Simulation summary

* hexagonal GST-147, +0.75% axial strain in the [11-20] direction: MGGAC computed E$_{g}$ (direct) 0.429 eV
* GeSiCSn (Cc), at 10 GPa: r2SCAN meta-GGA (remark: doubtful: the gap is so narrow that the bands may be crossed or inverted) computed E$_{g}$ (direct) 0.136 eV
* monoclinic Se$_{2}$S (C2, No. 5): HSE06+D3 computed E$_{g}$ (direct) 2.862 eV
* chalcopyrite copper gallium telluride: HSE06 hybrid DFT computed E$_{g}$ (direct) 1.326 eV [expt.: band gap = 1.2 eV]
* monoclinic palladium diphosphide (PdP$_{2}$) (C2/c, No. 15), at the lattice parameters of NiP$_{2}$: DFT-LDA computed E$_{g}$ (direct) 0.548 eV
* NaAlH4 (Cmcm), on the lattice of NaGaH4: DD-RSH-CAM computed E$_{g}$ (direct) 8.119 eV
* FrRb2Ag3As2 (R-3m), on the lattice of FrRb2Ag3P2: rMS-RPBEl computed E$_{g}$ (direct) 1.579 eV
* rhombohedral Al$_{4}$BiAsSb$_{2}$ (R3m, No. 160): HSE06 hybrid DFT computed E$_{g}$ (direct) 0.631 eV, m$_{h}$* (harmonic average over directions) 0.163 m_0
* monoclinic Al$_{2}$B$_{2}$AsBi$_{3}$ (C2, No. 5), at the lattice parameters of Ga$_{2}$B$_{2}$AsBi$_{3}$: AM05 (remark: doubtful: the gap is so narrow that the bands may be crossed or inverted) computed E$_{g}$ (direct) 0.020 eV
* trigonal Zr$_{3}$SSe$_{5}$ (P3m1, No. 156), under 2 GPa: DD-RSH-CAM computed E$_{g}$ (direct) 1.474 eV
* monoclinic In$_{2}$TeS$_{4}$ (C2/m, No. 12), -2.25% (001) biaxial strain: RS-DDH computed E$_{g}$ (direct) 2.196 eV
* hexagonal ordered Si$_{0.5}$Sn$_{0.5}$ (P6$_{3}$mc, No. 186), -0.5% (0001) biaxial strain: HSE06 hybrid DFT computed E$_{g}$ (direct) 1.015 eV, energy relative to the unstrained structure 0.667 meV atom⁻¹, average in-plane stress (tensile positive) -0.796 GPa
* monoclinic ordered Ga$_{0.2}$Al$_{0.8}$Sb (Cm, No. 8): HSE06 hybrid DFT computed E$_{g}$ (direct) 1.871 eV, m$_{h}$* (harmonic average over directions) 0.177 m_0, VRH shear modulus G 33.21 GPa, VRH Young's modulus 83.12 GPa, VRH Poisson's ratio 0.251, hardness (Vickers, empirical estimate) 5.015 GPa [expt.: Ga0.2Al0.8Sb (alloy, F-43m): band gap = 1.49 eV (300 K, cast ingot, p-type 8.6e17 to 2.8e18 cm-3, optical)]
* rhombohedral SrPb$_{3}$S$_{4}$ (R-3m, No. 166), +1% axial strain in the [1-100] direction: mBEEF computed E$_{g}$ (direct) 1.431 eV
* β-vanadium pentoxide, uniaxial ε_[100] = +2.4%, ε$_{⊥}$ = 0: HSE06+D3(BJ) computed E$_{g}$ (direct) 3.413 eV, energy relative to the unstrained structure 2.972 meV atom⁻¹, uniaxial stress (tension positive) 3.176 GPa [expt.: unstrained V2O5 (Pmmn): smallest direct gap = 2.3 eV (powder, diffuse reflectance)]
* rhombohedral MgSc$_{2}$SnO$_{6}$ (R3, No. 146), under 12 GPa: DD-r2SCANH computed E$_{g}$ (direct) 7.249 eV
* CsGaS$_{2}$-mC16: HSE06 hybrid DFT computed E$_{g}$ (direct) 4.314 eV
* monoclinic ruthenium tetroxide (RuO$_{4}$) (C2/c, No. 15), under 6 GPa: DD-PBE0 computed E$_{g}$ (direct) 4.498 eV
* NaLaIn₂Br₆ (R3): DD-RSH-CAM computed E$_{g}$ (direct) 5.228 eV
* monoclinic ordered CuInSe$_{0.5}$S$_{0.5}$Te (C2, No. 5): HISS computed E$_{g}$ (direct) 1.360 eV, m$_{h}$* (harmonic average over directions) 0.256 m_0
* tetragonal MgTl$_{2}$SiSe$_{4}$ (I-42m, No. 121), biaxially strained by +2% in the (001) plane, cell otherwise fixed: CAM-B3LYP computed E$_{g}$ (direct) 3.654 eV
* orthorhombic Mg$_{3}$STe$_{2}$ (Imm2, No. 44): DFT (PBEsol) computed E$_{g}$ (direct) 2.010 eV
* rhombohedral Cs$_{2}$Rb$_{2}$BeAsP (R3m, No. 160), biaxially strained by +2.25% in the (0001) plane, cell otherwise fixed: DFT (PBEsol) computed E$_{g}$ (direct) 0.943 eV
* orthorhombic zirconium molybdate, +1.6% (001) biaxial strain: B1WC computed E$_{g}$ (direct) 4.745 eV